| formula | symmetry | case | theory | remark | IP [eV] | observed |
|---|---|---|---|---|---|---|
| Al$_2$NP | #156 | (11$\bar{2}$0) surface, film thickness 7.0 Å | HSEsol | - | 5.86 | - |
| CdPbSeTe | #160 | (11$\bar{2}$0) surface, film thickness 6.5 Å | LDA | - | 5.15 | - |
| GST124 | - | neutral tellurium vacancy (next to 3 Ge and 3 Sb) in a sheet, 28-atom supercell | r2SCAN | doubtful | 4.60 | - |
| Ga$_3$PAs$_2$ | #44 | (010) surface, film thickness 5.9 Å | PBEsol | - | 5.18 | - |
| tantala | #65 | (010) surface, film thickness 12.9 Å | r2SCAN+rVV10 | - | 5.85 | - |
| BiSbSe$_3$ | - | neutral selenium vacancy (next to 3 Bi and 3 Sb) in a sheet, 35-atom supercell | PBEsol | - | 5.00 | - |
| Co$_2$NbScSb$_2$ | #160 | (11$\bar{2}$0) surface, film thickness 4.2 Å | LDA | - | 4.26 | - |
| 3R-tungsten disulphide | #160 | nanosheet, 1L | PBE+D3(BJ) | - | 5.65 | WS2 (R3m): ionisation energy 5.74 eV (film, 1 layer) |
| cubic Ag2O | Pn-3m | (111) surface, 10.9 Å film | r2SCAN | - | 5.09 | - |
| Ga$_2$AsSb | - | thin (11$\bar{2}$0)-oriented layer, roughly 8 Å in thickness, a {110} face of the cubic parent, outermost arsenic substituted with phosphorus | HSEsol | - | 5.21 | - |
| ZnBeO$_2$ | #122 | (110) surface, film thickness 4.6 Å | PBEsol | - | 6.28 | - |
| AgLi$_2$Cl$_3$ | #71 | (010) surface, film thickness 10.5 Å | PBE | - | 5.63 | - |